Simulation summary

[r2SCAN meta-GGA] orthorhombic Fe3N2S (Cmc21): bulk modulus = 121 GPa
[DFT (PBEsol)] tetragonal LuCr2Ga4 (I4/mmm): bulk modulus = 140 GPa
[r2SCAN meta-GGA] orthorhombic CoPd4Ga3 (Pbam): bulk modulus = 158 GPa
[r2SCAN+rVV10] tetragonal Mg2SiSe4 (I-4): bulk modulus = 38 GPa
[DFT (PBEsol)] rhombohedral Y2Fe3Ru (R-3m): bulk modulus = 133 GPa
[r2SCAN+U] monoclinic Cu6B12O25 (C2): bulk modulus = 191 GPa
[r2SCAN meta-GGA] tetragonal NiPd2Cu (P4/mmm): bulk modulus = 181 GPa
[r2SCAN+U] cubic CsNiO2 (Fd-3m): bulk modulus = 85 GPa
[r2SCAN meta-GGA] rhombohedral Sr2Be2Si15 (R3): bulk modulus = 75 GPa
[r2SCAN+D4] trigonal Ge2As2Te5 (P-3m1): bulk modulus = 37 GPa
[r2SCAN meta-GGA] tetragonal VNi6Al (P4/mmm): bulk modulus = 222 GPa
[r2SCAN+U] monoclinic CaCuO2 (C2): bulk modulus = 90 GPa; vs lab value: CaCuO2 (P4/mmm): bulk modulus 96 GPa
[r2SCAN meta-GGA] tetragonal LiAlCl4 (I-4): bulk modulus = 7 GPa
[DFT-LDA] cubic Ca3Fe4Sn13 (Pm-3n): bulk modulus = 83 GPa
[r2SCAN meta-GGA] tetragonal Ge (I41/a): bulk modulus = 65 GPa; vs lab value: Ge (diamond structure, Fd-3m): bulk modulus 77 GPa (single crystal)
[r2SCAN meta-GGA] orthorhombic Zr3Nb2Sn2Si (Cmcm): bulk modulus = 137 GPa